Mo9Se11 (P63/m): calculated and measured properties

Volume: calculated: r2SCAN 24.12 Å³/atom | lab: 23.29 Å³/atom (293 K, diffraction)